Within r²SCAN+D3(BJ), the magnesium aluminum sulfide MgAl2S4 (R-3m) is found to have a volume of 20.3 Å³/atom. When MgAl2S4 (Pnma) is measured, the volume is 19.10 Å³/atom (diffraction). Within r2SCAN, intermetallic FeNiAl2 (P4/mmm) is found to have a D(E) averaged from about 0.2 eV below to about 0.2 eV above EF of 0.470 states/eV per atom and a ⟨vF⟩ of 3.736 10⁵ m/s. LaScOSe2 (P4/nmm) was studied in r2SCAN, where its volume equals 22.4 Å³/atom. TaSb2BiO10 (Cm) (at 8 GPa) was studied in PBEsol, where its electron effective mass m* equals 0.42 m_e. Within PET-OMat-S (machine-learned potential), Cu2Al3 (P-3m1) (-0.8% biaxial strain in the (10-10) plane) is found to have an energy relative to the unstrained structure of 0.915 meV atom⁻¹ and an avg. in-plane stress (+ = tension) of -1.190 GPa. intermetallic PuGa (I4/mmm) was studied in PBEsol+SOC, where its total magnetic moment per atom equals 2.47 μ_B/atom. monoclinic BaBiO3 (C2/m) (+3% uniaxial strain along [001]) was studied in r2SCAN, where its volume equals 16.8 Å³/atom. When unstrained BaBiO3 (C2/m) is measured, the volume is 16.42 Å³/atom (diffraction). Si4AsN3O2 (P1) (P1 order with 46% unlike pairs) was studied in AFQMC, where its cohesive energy Ec equals 5.583 eV per atom. Within HSE06, intermetallic HgScAu (Cmcm) is found to have a volume of 19.9 Å³/atom. Within LDA, ZnSnSCl2 (Cmcm) (-0.8% uniaxial strain along [001]) is found to have a theoretical direct gap Eg,dir of 2.404 eV. Within M06-2X, hexagonal WSi2 (P6222) (+1% uniaxial strain along [0001]) is found to have a theoretical band gap of 2.62 eV. When WSi2 (hexagonal, P6222) is measured, the band gap is 0.4 eV (film, resistivity vs temperature). CdBH5 (C2/c) was studied in HSE06+BSE, where its binding energy Eb of the lowest-energy direct exciton equals 0.643 eV and its index of refraction n at a wavelength of 589 nm accounting for electron-hole attraction equals 2.059. Within PBEsol, Al4N3P (R3m) is found to have a ΘD (elastic) of 681.6 K. Within TPSS, the barium lead ruthenium oxide BaPbRu2O6 (P3m1) is found to have a D(E) averaged from about 0.2 eV below to about 0.2 eV above EF of 0.693 states/eV per atom. Within PBEsol, anti-CdCl2-type Cs2O (R-3m) (+3% biaxial strain in the (0001) plane, other dimensions held) (remark: without LO-TO splitting) is found to have a highest optical phonon frequency at Γ of 267 cm⁻¹. the aluminum niobium oxide AlNbO4 (P21212) was studied in evGW0@r²SCAN, where its theoretical band gap equals 4.13 eV. Hf4FeCu3 (Pmmm) was studied in mBEEF (remark: doubtful: it includes the strain energy of another functional's geometry), where its formation energy per atom equals -0.18 eV per atom. In7AlAs8 (Pmmm) was studied in OFR2 (remark: doubtful: the cells may differ in a second way, such as a distortion that only some of them made, so their differences needn't come from the stated change), where its D(E) averaged from about 0.4 eV below to about 0.4 eV above EF equals 0.443 states/eV per atom. Within PET-MAD-S 1.6 (machine-learned potential), NbSi7C3Ge5 (R3m) is found to have a lowest optical phonon frequency at Γ (imaginary shown as negative) of 38.00 cm⁻¹. Ti3Ru2Fe (P4/mmm) was studied in rev-vdW-DF2, where its D(E) averaged from about 0.2 eV below to about 0.2 eV above EF equals 0.346 states/eV per atom. Zr3TiC2In2 (P3m1) was studied in SOGGA11, where its D(E) averaged from about 0.2 eV below to about 0.2 eV above EF equals 0.295 states/eV per atom. the calcium indium fluoride CaInF6 (Fm-3m) (+3% biaxial strain in the (001) plane, other dimensions held) was studied in r2SCAN, where its avg. in-plane stress (+ = tension) equals 3.535 GPa. Rb2CuAgHfTe4 (C222) (at 4 GPa) was studied in PET-OMat-S (machine-learned potential), where its volume equals 29.8 Å³/atom. Within TM, the palladium platinum boride PdPtB (Cm) is found to have a D(E) averaged from about 0.4 eV below to about 0.4 eV above EF of 0.271 states/eV per atom.